Benchmark for stillwellite-type SrBPO5

Volume. Calculations give 11.66 Å³/atom with HSE06, 11.17 Å³/atom with LDA, 11.8 Å³/atom with mBEEF, 11.55 Å³/atom with PBEsol, 12 Å³/atom with MACE-MPA-0 (machine-learned potential) and 11.6 Å³/atom with r2SCAN. Experiment gives 11.54 Å³/atom (diffraction) and 11.75 Å³/atom (diffraction).